1. Ti<sub>8</sub>CN<sub>3</sub>(100) surface (space group Cmmm), 3.5 Å slab: PBEsol work function φ 3.67 eV
2. WC-type TaN(11-20) surface, 10.2 Å slab: PBEsol work function φ 4.50 eV [expt.: TaN (phase not stated): work function = 4.3 eV (film, approximate, gate metal)]
3. NiGe, (100) film, about 8 Å thick, with Si for the outermost Ge: r2SCAN work function φ 4.87 eV
4. Ti<sub>4</sub>CrFe<sub>2</sub>Ni(11-20) surface (space group R3m), 10.6 Å slab: PBE (remark: doubtful) work function φ 4.40 eV
5. Y<sub>2</sub>AlSi<sub>2</sub>(100) surface (space group Immm), 6.1 Å slab: PBEsol work function φ 3.65 eV
6. NiAs-type CrTe(10-10) surface, 7.0 Å slab: LDA work function φ 4.60 eV
7. PtIn<sub>2</sub>(111) surface (space group Fm-3m), 14.7 Å slab: PBEsol work function φ 4.19 eV
8. Mo (space group Im-3m), (110) surface, 15.7 Å film: LDA work function φ 4.46 eV [expt.: work function = 4.95 eV ((110) face)]
9. V2WC3 (space group P-62c), (10-10) surface, 4.3 Å film: PBE work function φ 4.22 eV
10. rock-salt ZrN (space group Fm-3m), (001) surface, 4.6 Å film: PBE work function φ 2.58 eV [expt.: ZrN (Fm-3m): work function = 3.9 eV]
11. HfSnO<sub>4</sub>(010) surface (space group Cmmm), 3.4 Å slab: PBEsol work function φ 5.93 eV
12. Ti<sub>3</sub>CN<sub>2</sub>(010) surface (space group Cmmm), 12.7 Å slab: PBEsol work function φ 3.47 eV
13. NbN, (10-10) film, about 10 Å thick, with Zr for the outermost Nb: PBEsol work function φ 3.52 eV
14. LiCo<sub>2</sub>GaO<sub>4</sub>(010) surface (space group C2/m), 5.7 Å slab: PBEsol work function φ 4.38 eV
15. Fe<sub>2</sub>PtPd(110) surface (space group Pmmm), 4.3 Å slab: LDA work function φ 5.28 eV
16. Mo<sub>4</sub>GaS<sub>8</sub>(001) surface (space group F-43m), 4.8 Å slab: PBEsol work function φ 4.79 eV
17. Nb<sub>2</sub>CS<sub>2</sub>, phosphorus replacing sulfur (P<sub>S</sub>) in a sheet, with 12.5% phosphorus: LDA (remark: doubtful) work function φ 5.95 eV
18. CoNiSi<sub>2</sub>, thin (110)-oriented layer, ~9 Å thick ({110} of the parent tetragonal lattice), outermost Co replaced by Au: PBEsol work function φ 4.88 eV
19. ZrSnS<sub>4</sub> (space group P2/m), 2D sheet, number of layers: 3: LDA (remark: doubtful) work function φ 6.74 eV
20. Nb<sub>2</sub>S<sub>3</sub>Te (space group Pmn2<sub>1</sub>), 2D sheet, 1 monolayer: PBE+D3(BJ) (remark: doubtful) work function φ 5.72 eV
21. rock-salt MgSe(110) surface (space group Fm-3m), 5.8 Å slab: PBEsol work function φ 4.65 eV
22. PtCuAl4 (space group P4/mmm), (101) surface, 13.4 Å film: LDA work function φ 4.45 eV
23. ZrTi2N3 (space group I4/mmm), (110) surface, 4.4 Å film: PBEsol work function φ 2.49 eV
24. Zr<sub>4</sub>C<sub>3</sub>N(11-20) surface (space group R-3m), 6.6 Å slab: r2SCAN work function φ 2.96 eV
25. Ni2GeSi (space group Pmn21), (100) surface, 10.2 Å film: PBEsol work function φ 4.76 eV
26. FeB-type TiSi(001) surface (space group Pnma), 5.0 Å slab: PBEsol work function φ 4.45 eV
27. TiO(10-10) surface (space group P-62m), 11.4 Å slab: PBE+rVV10L+U work function φ 3.88 eV [expt.: TiO (phase not stated): work function = 4.7 eV (photoemission spectroscopy)]
28. GeBi<sub>2</sub>S<sub>2</sub>Te<sub>2</sub>, phosphorus replacing sulfur (P<sub>S</sub>) (6-fold site) in a sheet, on 1 of 8 sublattice sites: revTPSS (remark: doubtful) work function φ 5.53 eV
29. AuCu<sub>3</sub>Sn<sub>4</sub>(10-10) surface (space group P-3m1), 7.4 Å slab: PBE+D3(BJ) work function φ 4.21 eV
30. NbW<sub>4</sub>(110) surface (space group I4/mmm), 6.7 Å slab: PBEsol work function φ 4.81 eV
31. BiInTe3 (space group C2/m), sheet, 1 layer: LDA work function φ 5.64 eV
32. Li<sub>5</sub>In<sub>4</sub>(0001) surface (space group P-3m1), 8.8 Å slab: LDA work function φ 3.07 eV